{"formula": "hcp Re", "sg": "P63/mmc", "case": "at 8 GPa", "xc": "DFT-PBEsol", "bulk modulus K [GPa]": 437, "lab value": "Re (P63/mmc) at ambient pressure: bulk modulus = 370 GPa"}
{"formula": "tetragonal ordered InP0.5As0.5", "sg": "I-42d", "xc": "PET-OMAD-S (machine-learned potential)", "bulk modulus K [GPa]": 59}
{"formula": "trigonal CdZnSSe", "sg": "P3m1", "case": "on the lattice of HgZnSSe", "xc": "DFT-PBEsol", "bulk modulus K [GPa]": 57}
{"formula": "tetragonal AlBAs2", "sg": "P-4m2", "case": "-0.5% uniaxial strain along [100]", "xc": "DFT-PBEsol", "bulk modulus K [GPa]": 97}
{"formula": "La3PbTe4", "sg": "Pm-3m", "xc": "PET-OMAD-S (machine-learned potential)", "bulk modulus K [GPa]": 63}
{"formula": "half-Heusler TaCoSn", "sg": "F-43m", "xc": "PET-OMat-S (machine-learned potential)", "bulk modulus K [GPa]": 166}
{"formula": "L12 Pd3Pt", "xc": "PET-OMAD-S (machine-learned potential)", "bulk modulus K [GPa]": 220}
{"formula": "2H-SiC", "sg": "P63mc", "case": "+0.8% biaxial strain in the (11-20) plane", "xc": "DFT-PBEsol", "bulk modulus K [GPa]": 211, "lab value": "unstrained SiC (β (cubic), F-43m): bulk modulus = 224 GPa"}
{"formula": "cubic LiPtAl2", "sg": "Fm-3m", "xc": "DFT-PBEsol", "bulk modulus K [GPa]": 134}
{"formula": "half-Heusler NbRuSb", "sg": "F-43m", "xc": "DFT-PBEsol", "bulk modulus K [GPa]": 186}
{"formula": "trigonal IrNi", "sg": "P-3m1", "xc": "PET-OMat-S (machine-learned potential)", "bulk modulus K [GPa]": 257}
{"formula": "B1 rubidium chloride", "xc": "PET-OMAD-S (machine-learned potential)", "bulk modulus K [GPa]": 16, "lab value": "bulk modulus = 16 GPa (polycrystal, 298 K)"}
{"formula": "trigonal TiWC", "sg": "P3m1", "xc": "DFT-PBEsol", "bulk modulus K [GPa]": 257}
{"formula": "antifluorite rubidium telluride", "case": "-1% uniaxial strain along [001]", "xc": "DFT-PBEsol", "bulk modulus K [GPa]": 13}
{"formula": "cubic PdBe", "sg": "Pm-3m", "case": "on the lattice of PdCu", "xc": "DFT-PBEsol", "bulk modulus K [GPa]": 79}
{"formula": "AlBP2", "sg": "P-4m2", "xc": "DFT-PBEsol", "bulk modulus K [GPa]": 116}
{"formula": "TaVN2", "sg": "Imm2", "xc": "DFT-PBEsol", "bulk modulus K [GPa]": 355}
{"formula": "zinc-blende boron nitride", "case": "-1% biaxial strain in the (111) plane", "xc": "DFT-PBEsol", "bulk modulus K [GPa]": 412, "lab value": "unstrained BN (zinc blende, F-43m): bulk modulus = 400 GPa (Brillouin scattering)"}
{"formula": "rutile germanium dioxide", "sg": "P42/mnm", "case": "+1% biaxial strain in the (001) plane", "xc": "DFT-PBEsol", "bulk modulus K [GPa]": 209, "lab value": "unstrained GeO2 (rutile, P42/mnm): bulk modulus = 258 GPa (K' assumed 7)"}
{"formula": "cubic lithium", "sg": "Im-3m", "xc": "PET-MAD-S 1.6 (machine-learned potential)", "bulk modulus K [GPa]": 12, "lab value": "bulk modulus = 11.5 GPa (compressibility)"}
{"formula": "zinc-blende gallium antimonide", "sg": "F-43m", "case": "+1.5% biaxial strain in the (110) plane", "xc": "DFT-PBEsol", "bulk modulus K [GPa]": 47, "lab value": "unstrained GaSb (F-43m): bulk modulus = 56.5 GPa"}
{"formula": "fcc lanthanum", "xc": "DFT-PBEsol", "bulk modulus K [GPa]": 26, "lab value": "bulk modulus = 24.8 GPa (fcc)"}
{"formula": "cubic ZrIr3", "sg": "Pm-3m", "case": "on the lattice of TiIr3", "xc": "vdW-DF2", "bulk modulus K [GPa]": 318}
{"formula": "CsCl-type LuHg", "xc": "PET-OMAD-S (machine-learned potential)", "bulk modulus K [GPa]": 75}
{"formula": "rhombohedral ordered Ga0.5Al0.5N", "sg": "R-3m", "xc": "DFT-PBEsol", "bulk modulus K [GPa]": 248}
{"formula": "tetragonal RuCoNiAl3", "sg": "P4mm", "xc": "DFT-PBEsol", "bulk modulus K [GPa]": 192}
{"formula": "face-centered cubic iridium", "case": "at 4 GPa", "xc": "PET-OMAD-S (machine-learned potential)", "bulk modulus K [GPa]": 409, "lab value": "Ir (fcc, Fm-3m) at ambient pressure: bulk modulus = 355 GPa (300 K)"}
{"formula": "TaRuRhCu", "sg": "P4mm", "xc": "DFT-PBEsol", "bulk modulus K [GPa]": 254}
{"formula": "InAlSb2", "sg": "P3m1", "xc": "PET-OMAD-S (machine-learned potential)", "bulk modulus K [GPa]": 46}
{"formula": "Os", "sg": "P63/mmc", "case": "at 3 GPa", "xc": "DFT-PBEsol", "bulk modulus K [GPa]": 449, "lab value": "Os (hcp, P63/mmc) at ambient pressure: bulk modulus = 400 GPa (approximate value)"}
{"formula": "tetragonal HfVNbN3", "sg": "I4mm", "xc": "MACE-MPA-0 (machine-learned potential)", "remark": "not the ground state", "bulk modulus K [GPa]": 290}
{"formula": "greenockite (cadmium sulfide)", "xc": "LDA+U", "bulk modulus K [GPa]": 68, "lab value": "bulk modulus = 62 GPa"}